trigonal NaGeO₆I in P312 ((0001) plane strained biaxially by -1%) was studied in r²SCAN, where its volume equals 12.3 A^3/atom.
Within SOGGA, In2Al2PBi3 in P3m1 (remark: without LO-TO splitting) is found to have a highest optical phonon frequency at Γ of 397 1/cm.
Within rVV10, rhombohedral Li₂RuBr₆ in R3̄ is found to have a stiffness matrix element C44 of 7.69 GPa, a highest spin moment of any atom of 1.331 μ_B and a Voigt-Reuss-Hill Poisson ratio ν_VRH of 0.282.
rhombohedral Ta₄Mo in R3̄m was studied in PBEsol, where its bulk resistivity at room temperature equals 16.7 μΩ-cm.
Within PBEsol, tetragonal CaPtGeSi₂ in I4mm is found to have a lowest optical-branch frequency at the BZ center (negative for an imaginary mode) of 98.73 1/cm.
hexagonal TiIr₃ in P6₃/mmc was studied in PBEsol, where its bulk modulus B_0 equals 320 GPa.
Within r²SCAN, tetragonal VNO in I4₁md is found to have a ρ of 4.146 g cm⁻³, a mean NN distance of 1.764 Å, a length of lattice vector a of 3.660 Å, a c lattice constant of 9.679 Å and an avg. NN distance at the V site (5 neighbors) of 1.861 Å.
Within PBEsol, SrCa3Ag6In2 in Pm is found to have a longitudinal sound velocity v_l (polycrystalline) of 3.502 km/s, a transverse acoustic velocity v_T in polycrystalline form of 1.673 km/s and a Debye temperature Θ_D from the average sound velocity of 194.8 K.
Within r²SCAN, hcp Sc in P63/mmc is found to have a DOS within ~0.4 eV of E_F of 1.687 states/eV per atom, a directionally averaged bare plasma frequency of 3.781 eV, a Drude plasma frequency for light polarized in the basal plane of 3.073 eV, an ω_p ∥ c of 4.899 eV, a ⟨ρλ⟩ (orientational average) of 9.112 10⁻¹⁶ Ω m² and a ρλ perpendicular to the c-axis of 15.03 10⁻¹⁶ Ω m².
Within SCAN, orthorhombic GaAl₂As₃ in Imm2 (at 3 GPa) is found to have a calculated smallest valence-to-conduction band gap at the same k-point of 2.001 eV.
Within HSE06, cubic NaRa₂O₆Br in Fm3̄m ((001) plane strained biaxially by -1.5%) is found to have a ρ of 7.569 g cm⁻³, a mean NN distance of 2.063 Å, a minimum first-shell distance around O of 1.776 Å and a distance from oxygen to the furthest atom in its first coordination sphere of 1.786 Å.
hexagonal Ra₂SrBr₆ in P6̄2m was studied in r²SCAN, where its m_h* (harmonic average over directions) equals 0.958 mₑ.
Within PBEsol+DMFT, trigonal VMn₃Sn₂C₂ in P3m1 is found to have a highest long-lived on-site d-electron moment in the paramagnetic (PM) phase of 1.796 μ_B and a maximum equal-time d-shell moment of 2.575 μ_B.
In the lab, unstrained Si (4-layer polytype, P63/mmc) shows a band gap of 1.2 eV (optical transmission). hexagonal diamond silicon in P6₃/mmc ((0001)-plane biaxial strain: +1.5%, cell clamped out of plane) was studied in TPSS, where its calculated band gap equals 0.56 eV.
Within optB88-vdW, tetragonal Ca₄PdZn in P4/mmm is found to have a volume of 28.9 A^3/atom.
Within LDA, cubic ZrRu₂In in Fm3̄m is found to have a calculated band gap of 0.00 eV.
orthorhombic ZrTiGe₂O₈ in Immm was studied in rigid-ion Morse (force field) (remark: doubtful: the cell and its end members may not have kept one structure), where its alloy formation enthalpy from the Cmmm parent compounds TiGeO₄ and ZrGeO₄ equals 13.37 meV/atom.
Within r²SCAN+rVV10, rhombohedral AlSiS in R3̄m is found to have a volume of 21.4 A^3/atom.
When PtB (P63/mmc) is measured, the density is 17.25 g/cm³ (hexagonal, theoretical density from lattice) and a = 3.358, c = 4.058 Å (anti-NiAs type, 298 K). Within r²SCAN, hexagonal platinum monoboride in P6₃/mmc is found to have a ρ of 15.54 g cm⁻³, a mean NN distance of 2.088 Å, a length of lattice vector a of 3.714 Å, a c lattice constant of 3.683 Å and an avg. NN distance at the Pt site (6 neighbors) of 2.333 Å.
rhombohedral NiB₄ in R3̄m ((0001) plane strained biaxially by +2%) was studied in HSE06, where its volume equals 7.4 A^3/atom.
Within optB88-vdW, orthorhombic Ca₂GaSi in Amm2 is found to have a volume of 24.7 A^3/atom.
Within PBEsol, tetragonal SrMg₂Bi₂ in I4/mmm ((001) plane strained biaxially by -1%) (remark: without LO-TO splitting) is found to have a highest optical phonon frequency at Γ of 248 1/cm.
Within HSE06, hexagonal barium gallate in P6₃22 is found to have an E_f of -2.29 eV/atom.
Within r²SCAN, monoclinic KNa₂POS₃ in Cm is found to have a calculated band gap of 3.63 eV.